Computed values

crystal, symmetry, system, functional, remark, result, measured
TiRuCoGa intermetallic, "F-43m, #216", at 4 gigapascals, PBEsol, -, density of states within about 0.2 eV of the Fermi level 0.133 states/eV per atom, -
Nb3Co4Zn intermetallic, "R-3m, #166", -, HSE06, -, density of states within about 0.2 eV of the Fermi level 0.441 states/eV per atom; spin polarisation near the Fermi level 33.68 %; largest spin moment on one atom 1.786 μB, -
T′-phase lanthanum copper oxide, -, "-2.25% equibiaxial strain in (100), other strain components zero", r²SCAN, -, "density of states within about 0.2 eV of the Fermi level 0.106 states/eV per atom; energy relative to the unstrained cell 14.38 meV/atom; mean in-plane stress, positive in tension -7.578 GPa", -
Ti3Ta2Zn intermetallic, "Cmmm, #65", -, LDA (VWN), "doubtful: the cells may differ in a second way, such as a distortion that only some of them made, so their differences needn't come from the stated change", density of states within about 0.2 eV of the Fermi level 1.252 states/eV per atom, -
RuPdSi2 (ruthenium palladium silicide), "Fm-3m, #225", in the RuPdGa2 lattice, PBEsol+SOC, -, density of states within about 0.2 eV of the Fermi level 0.945 states/eV per atom; mean Fermi velocity 3.689 10⁵ m/s, -
CaPdAlSi2 (calcium palladium aluminum silicide), "I-4m2, #119", -, LDA, -, density of states within about 0.2 eV of the Fermi level 0.223 states/eV per atom, -
SnZrS2Te2, "P3m1, #156", -0.75% [11-20] uniaxial strain, LDA, -, "density of states within about 0.2 eV of the Fermi level 0.243 states/eV per atom; energy relative to the unstrained cell 0.349 meV/atom; uniaxial stress, positive in tension -0.546 GPa", -
Ti4SbN2S, "P-6m2, #187", -, LDA, -, density of states within about 0.2 eV of the Fermi level 0.504 states/eV per atom, -
RbVSe2, I-4m2, -, WC, -, density of states within about 0.2 eV of the Fermi level 0.430 states/eV per atom; mean Fermi velocity 2.708 10⁵ m/s; spin polarisation near the Fermi level 99.97 %; largest spin moment on one atom 2.186 μB, -
1T-tantalum disulphide, -, -, LDA (VWN)+SOC, -, density of states within about 0.2 eV of the Fermi level 0.540 states/eV per atom; mean Fermi velocity 4.940 10⁵ m/s, -
Hf3S4Te2, "C2/m, #12", ε_biax = +2% in the (100) plane, HSE06+D3(BJ), -, "density of states within about 0.2 eV of the Fermi level 0.036 states/eV per atom; energy relative to the unstrained cell 4.567 meV/atom; mean in-plane stress, positive in tension 1.442 GPa", -
V6ZnAu intermetallic, "Pm-3, #200", -, PBEsol, -, density of states within about 0.2 eV of the Fermi level 1.622 states/eV per atom; spin polarisation near the Fermi level 12.96 %; shear modulus (Hill average) 74.06 GPa; Young's modulus (Hill average) 197.4 GPa; elastic constant C11 341.5 GPa; elastic constant C12 124.2 GPa, -
MgZr2Pd3 intermetallic, "P4/mmm, #123", -, LDA+SOC, -, density of states within about 0.2 eV of the Fermi level 0.845 states/eV per atom, -
IrSnSe4, C2/m, -0.8% biaxial strain in the (100) plane, vdW-DF-cx, -, "density of states within about 0.2 eV of the Fermi level 0.633 states/eV per atom; energy relative to the unstrained cell 1.347 meV/atom; mean in-plane stress, positive in tension -1.125 GPa", -
TiNbO4 (titanium niobium oxide), "I-4m2, #119", +2% [001] uniaxial strain, r²SCAN, -, "density of states within about 0.2 eV of the Fermi level 0.421 states/eV per atom; spin polarisation near the Fermi level 77.49 %; largest spin moment on one atom 0.444 μB; energy relative to the unstrained cell 1.818 meV/atom; uniaxial stress, positive in tension 2.192 GPa", -
V7Al, Cmmm, -, PBEsol, -, density of states within about 0.2 eV of the Fermi level 1.255 states/eV per atom; shear modulus (Hill average) 41.76 GPa; Young's modulus (Hill average) 116.4 GPa; Poisson's ratio (Hill average) 0.394; longitudinal speed of sound in a polycrystal 6.271 km/s; transverse speed of sound in a polycrystal 2.627 km/s, -
GeSnS2Te2, "P3m1, #156", -, HSE06+D3(BJ), -, density of states within about 0.2 eV of the Fermi level 0.218 states/eV per atom, -
Hf3Ti2In intermetallic, "Cmmm, #65", at 6 gigapascals, MS-PBEl, -, density of states within about 0.2 eV of the Fermi level 1.215 states/eV per atom, -
WSeTe, "C2/m, #12", "-3% equibiaxial strain in (100), other strain components zero", SCAN, -, density of states within about 0.2 eV of the Fermi level 0.242 states/eV per atom, -
hexagonal close-packed zinc metal, -, initial space group Cmcm, MS1, -, density of states within about 0.2 eV of the Fermi level 0.180 states/eV per atom; mean Fermi velocity 15.10 10⁵ m/s; energy relative to the hcp structure 0.00 meV/atom, -
Ni3Sn, I4/mmm, -, rev-vdW-DF2, -, density of states within about 0.2 eV of the Fermi level 0.623 states/eV per atom; mean Fermi velocity 4.109 10⁵ m/s, -
LaNiAs, P63/mmc, -, r²SCAN, -, density of states within about 0.2 eV of the Fermi level 0.374 states/eV per atom, -
La2InCuSi2 (lanthanum indium copper silicide), "P-6m2, #187", -, vdW-DF3-opt2, -, density of states within about 0.2 eV of the Fermi level 0.681 states/eV per atom, -
LaRu2In2B (lanthanum ruthenium indium boride), "P4/mmm, #123", -, PBEsol+SOC, -, density of states within about 0.2 eV of the Fermi level 0.367 states/eV per atom, -
rhombohedral LaFeO3, R-3c, +2.4% biaxial strain in the (0001) plane, vdW-DF-C09, -, density of states within about 0.2 eV of the Fermi level 0.584 states/eV per atom; spin polarisation near the Fermi level -51.29 %; largest spin moment on one atom 3.226 μB, "unstrained LaFeO3 (orthorhombic perovskite, Pnma): ordered moment 4.6 μB (for Fe)"
CrB-type YGe, -, "[100] axis strained by -3.6%, remaining dimensions unchanged", r2SCAN+SOC, -, "density of states within about 0.2 eV of the Fermi level 0.484 states/eV per atom; mean Fermi velocity 4.709 10⁵ m/s; uniaxial stress, positive in tension -6.435 GPa", -
V2W2CN3, "Pm, #6", in the Nb2V2CN3 lattice, r2SCAN+rVV10, -, density of states within about 0.2 eV of the Fermi level 0.448 states/eV per atom, -
NiCuAl intermetallic, "Imm2, #44", -, r²SCAN, -, "density of states within about 0.2 eV of the Fermi level 0.436 states/eV per atom; mean Fermi velocity 6.470 10⁵ m/s; Drude plasma energy (mean over directions) 7.008 eV; resistivity times mean free path, ρλ (mean over directions) 7.187 10⁻¹⁶ Ω m²", -
Ru3Mo3N4 (ruthenium molybdenum nitride), "P4mm, #99", -, HSE06, -, density of states within about 0.2 eV of the Fermi level 0.348 states/eV per atom; spin polarisation near the Fermi level -20.36 %; largest spin moment on one atom 0.804 μB, -
VMoP2 (vanadium molybdenum phosphide), "Imm2, #44", -, r2SCAN+D3(BJ)-ATM, -, "density of states within about 0.2 eV of the Fermi level 0.502 states/eV per atom; mean Fermi velocity 3.909 10⁵ m/s; Drude plasma energy (mean over directions) 4.101 eV; resistivity times mean free path, ρλ (mean over directions) 12.88 10⁻¹⁶ Ω m²", -
Zr2Al intermetallic, "I4/mcm, #140", +4.5% [100] uniaxial strain, PBEsol, -, "density of states within about 0.2 eV of the Fermi level 1.135 states/eV per atom; energy relative to the unstrained cell 10.62 meV/atom; uniaxial stress, positive in tension 4.058 GPa", -
B2 AlPd, -, applied [110]–[001] shear of +3.38%, SCAN, -, density of states within about 0.2 eV of the Fermi level 0.297 states/eV per atom; mean Fermi velocity 10.86 10⁵ m/s; energy relative to the unstrained cell 4.795 meV/atom; shear stress 3.326 GPa, -